DFT results

- P4 Pb2 Si1 Sn1 (space group I-4): MS0 volume 25.3 Å³/atom
- Bi1 In4 (space group C2/m): DFT-PBEsol volume 27.0 Å³/atom
- MgHgS2 (space group Cm), +2% biaxial strain in the (001) plane: TPSS calculated band gap 1.23 eV
- I1 S2 (space group C2/m): r2SCAN+D3(BJ) volume 27.3 Å³/atom
- Au1 Bi1 Sr1 (space group P63/mmc): DFT-r2SCAN density 9.090 g/cm³, mean distance to the nearest neighbour 3.057 Å, lattice constant a 4.853 Å, lattice constant c 8.843 Å, mean distance from the Bi site to its 3 nearest neighbours 2.802 Å; vs measured: a = 4.792, c = 8.674 Å (295 K, X-ray diffraction)
- yttrium oxytelluride (space group I4/mmm), (110)-plane biaxial strain: +1%: EV93 hole mass (harmonic mean over directions) 0.442 m_e
- Mg1 Pb2 S4 Zn1 (space group I-4), at 1 GPa: PET-OMAD-S (machine-learned potential) volume 22.9 Å³/atom
- tantalum monoboride (space group Fm-3m), in the TaC lattice: DFT-HSE06 calculated band gap 0.00 eV; vs measured: unstrained TaB (Cmcm): band gap = 0 eV (a metal, no gap)